According to r²SCAN+rVV10, orthorhombic PtF4 (platinum(IV) fluoride) (space group Cmce) has a formation energy from the elements of -1.4 eV/atom. When PtF4 (Fdd2) is measured, the formation enthalpy is -681.2 kJ/mol (at 298 K, by solution calorimetry).
At the r²SCAN level, orthorhombic ErCoGe2 (space group Cmcm) shows a formation energy from the elements of -0.6 eV/atom.
At the r²SCAN level, monoclinic ordered Hf0.5Zr0.5 (space group C2/m) shows a formation energy from the elements of 0.0 eV/atom.
According to r²SCAN+rVV10, orthorhombic La5Ag2N2 (space group Ima2) has a formation energy from the elements of -0.8 eV/atom.
At the r²SCAN+rVV10 level, monoclinic Sn3TeSeS (space group P2_1/m) shows a formation energy from the elements of -0.4 eV/atom.
At the r²SCAN level, triclinic HfTi3Ta (space group P-1) shows a formation energy from the elements of 0.1 eV/atom.
According to r²SCAN, tetragonal TiRh5In4 (space group P4/mmm) has a formation energy from the elements of -0.6 eV/atom.
At the r²SCAN+rVV10 level, monoclinic CsRbSnTeSe2 (space group C2/m) shows a formation energy from the elements of -1.0 eV/atom.
According to r²SCAN, Ca2Au3Zn4Al (space group P-4m2) has a formation energy from the elements of -0.5 eV/atom.
At the r²SCAN level, orthorhombic Ca2Cu2Ga (space group Immm) shows a formation energy from the elements of -0.3 eV/atom.
According to r²SCAN, tetragonal CePdAsO (space group P4/nmm) has a formation energy from the elements of -2.0 eV/atom.
According to r²SCAN, monoclinic K3NaCe2O6 (space group C2/m) has a formation energy from the elements of -2.7 eV/atom.